Calculated properties

r²SCAN+rVV10 gives GeZn2Zr [I4/mmm] a volume per atom of 17.1 Å³ per atom.
DFT-LDA predicts that GeO4Sn [Pnc2] has a calculated direct gap Eg,dir of 1.493 eV.
DFT-LDA predicts that ZrGe [Cmcm] (+3% biaxial strain in the (001) plane) (remark: without LO-TO splitting) has a highest phonon wavenumber at q = 0 (without LO–TO splitting) of 248 1/cm.
sX-LDA predicts that BaBrClH [Pm] has a calculated band gap of 5.73 eV.
BEEF-vdW gives Ag4Al3 [Immm] (-2% biaxial strain parallel to (001)) a mean density of states in a window of roughly ±0.2 eV centred on EF of 0.272 states/eV per atom, an elastic strain energy of 5.470 meV/atom and a mean in-plane stress σ∥ (positive = tensile) of -2.556 GPa.
mBEEF predicts that Rb2HfBr6 [Fm-3m] (remark: doubtful) has an electron effective mass m* of 1.80 m0.
DFT (PBEsol) predicts that Br6K2Te [I4/m] has a volume per atom of 33.0 Å³ per atom. Measurements on Br6K2Te (Fm-3m) find a volume of 34.47 Å³/atom (diffraction).
HSE03 predicts that Cl2F2KRb [Cmcm] has an electron effective mass m* of 1.55 m0.
DFT (r2SCAN) gives CrHf5 [Cmmm] a softest optical mode frequency at q = 0 (negative if unstable) of -82.36 1/cm.
r²SCAN+D3(BJ) gives InS3Sn [P-31m] (remark: without LO-TO splitting) a highest phonon wavenumber at q = 0 (without LO–TO splitting) of 349 1/cm.
PET-OMat-S (machine-learned potential) predicts that diamond cubic Sn (-1% biaxial strain parallel to (110)) has an elastic strain energy of 1.615 meV/atom and a mean in-plane stress σ∥ (positive = tensile) of -0.725 GPa.
DFT (r2SCAN) gives BeS4SeZn4 [R3m] a hole effective mass mh* harmonically averaged over directions of 0.451 m0.
AM05 gives HgMn3Se3Te [P3m1] (remark: not the ground state) a maximum spin magnetic moment on a single atom of 4.380 μB.
RS-DDH+SOC predicts that CsZnSb [P63/mmc] has a calculated band gap of 0.87 eV.
PBEsol+DMFT predicts that Ag3In2Ni [Pm] (same cell size and shape as AuAg3In2) has a maximum PM-phase persistent d-shell moment of 0.101 μB, a largest instantaneous d-shell moment m_inst of 0.942 μB and a quasi-particle mass in units of the bare band mass of 1.241.
PET-OMAD-S+D3(BJ) (machine-learned potential) gives CdO16W4Zn3 [P2] an isotropic shear modulus μ (Hill approximation) of 50.91 GPa, a Young's modulus (Voigt–Reuss–Hill average) of 137.5 GPa, a Poisson's ratio (Voigt–Reuss–Hill average) of 0.351, a speed of sound (longitudinal, polycrystalline) of 5.237 km/s, a S-wave velocity of the polycrystalline material of 2.511 km/s and a Debye temperature from elastic wave velocities of 376.4 K.